DFT results

tetragonal PbAg2BeS4 in I-4; PET-OMAD-S (machine-learned potential); lowest ω_opt(Γ) (< 0 if imaginary) 41.07 cm-1; mean phonon thermal conductivity κ_ph at a temperature of 300 K 1.355 W m⁻¹ K⁻¹; 300 K lattice thermal conductivity (LTC) transverse to the c axis 1.450 W m⁻¹ K⁻¹; c-axis lattice thermal conductivity at 300 K 1.166 W m⁻¹ K⁻¹; average κ_L at 300 K (isotopically pure) 1.358 W m⁻¹ K⁻¹
trigonal AlAgS2 in P3m1; DD-RSH-CAM; theoretical min. direct gap 3.215 eV [lab value: AlAgS2 (chalcopyrite, I-42d): band gap = 3.13 eV]
trigonal GaMoN2 in P3m1; OFR2; density of states within about 0.2 eV of the Fermi energy 0.567 states/eV per atom; mean carrier speed at the Fermi energy 3.078 10⁵ m/s
orthorhombic Si2CGe in Fmm2, -1.6% uniaxial strain along [001]; r²SCAN; lowest ω_opt(Γ) (< 0 if imaginary) 160.3 cm-1
Fe6SnGe in P4/mmm; HISS; net spin moment 2.22 μ_B/atom
cubic Na2TeBr6 in Fm-3m; PBEsol+D3(BJ); volume 29.5 Å³ per atom
tetragonal BiBa2Na2Sb in P-4m2; GGA-PBEsol; lowest ω_opt(Γ) (< 0 if imaginary) 26.76 cm-1
Cu2CoGeSe4 in I-42m; PBEsol+DMFT; max. long-lived d moment (PM state) 2.831 μB; largest instantaneous d-shell magnetic moment 2.879 μB
rhombohedral Sn2LiAgBr6 in R3; GGA-PBEsol; lowest ω_opt(Γ) (< 0 if imaginary) 36.57 cm-1; relative permittivity ε_r (electronic contribution, averaged over directions) 5.381; long-wavelength index of refraction (isotropic average) 2.320; birefringence Δn (n_e − n_o) -0.028
orthorhombic Pt2Ta in Immm; TM; volume 15.6 Å³ per atom [lab value: Pt2Ta (Cmcm): volume = 15.90 Å³/atom (diffraction)]
In5P2As3 in Cm, at 3 GPa; r2SCAN+D3(BJ)-ATM; volume 25.9 Å³ per atom
monoclinic HgCd2MgTe4 in Pm, at 4 GPa; PBE0; theoretical min. direct gap 2.186 eV
trigonal CdPb2I6 in P-31m; GW (G₀W₀@r2SCAN); theoretical min. direct gap 3.779 eV
β-CuPd; GGA-PBEsol (remark: doubtful: the average over energy may be far from the value at the Fermi level itself, and can even change the other way); density of states within about 0.2 eV of the Fermi energy 1.032 states/eV per atom
trigonal W3S5Se in P3m1; r2SCAN+D3(BJ)-ATM; theoretical bandgap energy 0.92 eV
KAg2VO4 in I-42m; GGA-PBEsol (remark: without LO-TO splitting); highest-frequency Γ mode without LO–TO splitting 763 cm-1